BiCu3O8Se2Cl (space group Pmmn) by revPBE+D3 -> site-resolved spin magnetic moment of Cu 0.58 μ_B
trippkeite (CuAs2O4) by revPBE (remark: it relaxed far from the starting structure) -> site-resolved spin magnetic moment of Cu 0.59 μ_B
triclinic WCuO4 (space group P-1) by rVV10 -> site-resolved spin magnetic moment of Cu 0.57 μ_B [measured: ordered moment 0.67 μB (triclinic cuproscheelite, for Cu)]
Sm-211 (CuSm2BaO5) by r2SCAN0 (remark: 4f moments left out) -> site-resolved spin magnetic moment of Cu 0.76 μ_B
monoclinic CuF2 by DFT-r2SCAN -> site-resolved spin magnetic moment of Cu 0.74 μ_B [measured: ordered moment 0.75 μB (for Cu, at 1.9 K, by neutron diffraction, on a powder)]
Cu3Ba2O4Cl2 (space group I4/mmm) by BLYP -> site-resolved spin magnetic moment of Cu 0.41 μ_B [measured: ordered moment 0.61 μB (for Cu, 5 K, neutron powder diffraction)]
CuB2O4 (space group I-42d) by r2SCAN+D4 -> site-resolved spin magnetic moment of Cu 0.70 μ_B
Al2CuO4 spinel by revTPSS -> site-resolved spin magnetic moment of Cu 0.64 μ_B
Cu2O(SO4) (space group C2/m) by r2SCAN+U -> site-resolved spin magnetic moment of Cu 0.70 μ_B [measured: ordered moment 0.86 μB (monoclinic dolerophanite, for Cu, 1.5 K, neutron powder diffraction)]
haydeeite (Cu3MgO6H6Cl2) by HSEsol -> site-resolved spin magnetic moment of Cu 0.75 μ_B
CuCdSe2O6 (space group P21/c) by r2SCAN+D4 -> site-resolved spin magnetic moment of Cu 0.68 μ_B
CuHg(SeO3)2 (space group P21/c) by r2SCAN+U -> site-resolved spin magnetic moment of Cu 0.71 μ_B
inverse spinel CuFe2O4 (space group Imma) by r2SCAN+rVV10 -> site-resolved spin magnetic moment of Cu 0.61 μ_B, site-resolved spin magnetic moment of Fe 3.79 μ_B
Cu3YBa2O7 (space group Pmmm) by DFT (LDA) -> site-resolved spin magnetic moment of Cu 0.00 μ_B
dioptase (CuSiO3·H2O) by SCAN -> site-resolved spin magnetic moment of Cu 0.73 μ_B
CuV2S4 (space group Fd-3m) by revPBE -> site-resolved spin magnetic moment of Cu 0.00 μ_B, site-resolved spin magnetic moment of V 1.23 μ_B
Cu2CaBa2Tl2O8 (space group I4/mmm) by r2SCAN+D4 -> site-resolved spin magnetic moment of Cu 0.43 μ_B
perovskite KCuF3 (space group I4/mcm) by DFT-HSE06 -> site-resolved spin magnetic moment of Cu 0.81 μ_B [measured: ordered moment 0.49 μB (for Cu, neutron diffraction)]
green phase CuTm2BaO5 by revPBE+D3 (remark: 4f moments left out) -> site-resolved spin magnetic moment of Cu 0.55 μ_B
T′-CuNd2O4 by revPBE (remark: 4f moments left out) -> site-resolved spin magnetic moment of Cu 0.00 μ_B [measured: ordered moment 0.46 μB (for Cu, neutron scattering)]
Ho-211 (CuHo2BaO5) by revPBE (remark: 4f moments left out) -> site-resolved spin magnetic moment of Cu 0.54 μ_B
orthorhombic CuGeO3 by r2SCAN0 -> site-resolved spin magnetic moment of Cu 0.80 μ_B
Ti4CdCu3O12 (space group Im-3) by r2SCANh -> site-resolved spin magnetic moment of Cu 0.70 μ_B
BaCuB2O5 (space group C2) by B3LYP -> site-resolved spin magnetic moment of Cu 0.72 μ_B
CaCuP2O7 (space group P21/c) by r2SCAN0 -> site-resolved spin magnetic moment of Cu 0.82 μ_B
CuBa2TeO6 (space group C2/m) by vdW-DF3-opt2 -> site-resolved spin magnetic moment of Cu 0.52 μ_B
chalcocyanite (CuSO4) by revPBE (remark: it relaxed far from the starting structure) -> site-resolved spin magnetic moment of Cu 0.56 μ_B [measured: ordered moment 1 μB (for Cu, roughly, by neutron diffraction)]